We ran HSE06 hybrid DFT on LaZrBiO6 (P312) and found that its volume is 15.1 Å³ per atom.

When Nb5Hf intermetallic (No. 12) (-0.5% uniaxial strain along [100]) is calculated with r2SCAN meta-GGA, the volume is 18.7 Å³ per atom.

When ordered AgBr0.75I0.25 (No. 221) is calculated with r2SCAN meta-GGA, the volume is 25.4 Å³ per atom.

When stannite SnZnAg2Te4 is calculated with MS-PBEl, the volume is 32.1 Å³ per atom.

When NaBiF4 (I41/amd) is calculated with SevenNet-l3i5 (machine-learned potential), the volume is 14.6 Å³ per atom.

We ran HSE06 hybrid DFT on ordered Ba0.5Ca0.5PdAl2 (No. 38) and found that its volume is 22.5 Å³ per atom.

When the tantalum tungsten molybdenum sulfide TaWMo2S8 (No. 156) (+1.5% biaxial strain in the (0001) plane) is calculated with HSE06+D3(BJ), the volume is 17.5 Å³ per atom.

When AuCu intermetallic (No. 221) is calculated with r2SCAN meta-GGA, the volume is 14.5 Å³ per atom. When AuCu (P4/mmm) is measured, the volume is 14.39 Å³/atom (diffraction).

When Al3BN2P2 (No. 115) (+2.4% biaxial strain in the (001) plane) is calculated with DFT-LDA, the volume is 12.8 Å³ per atom.

When ε-SnAg3 (No. 59) is calculated with PET-MAD-S 1.6 (machine-learned potential), the volume is 18.9 Å³ per atom. Measurements on it find a volume of 18.49 Å³/atom (diffraction).

When Sn3Se4Te2 (No. 164) is calculated with rVV10, the volume is 28.7 Å³ per atom.

We ran HSE12 on Zr6PtIn intermetallic (No. 200) and found that its volume is 21.2 Å³ per atom.

When ZnSnSb2 (I-42d) is calculated with SevenNet-0+D3(BJ) (machine-learned potential), the volume is 31.3 Å³ per atom.

When strontium monoaluminate (No. 5) (+0.75% biaxial strain in the (010) plane) is calculated with DFT (PBEsol), the volume is 13.8 Å³ per atom. When unstrained SrAl2O4 (P21) is measured, the volume is 13.71 Å³/atom (diffraction).

When ordered In0.2Ga0.8Sb (No. 160) is calculated with r2SCAN meta-GGA, the volume is 30.1 Å³ per atom.

When GaAl2N3 (P63mc) (at 4 GPa) is calculated with r2SCAN meta-GGA, the volume is 10.5 Å³ per atom.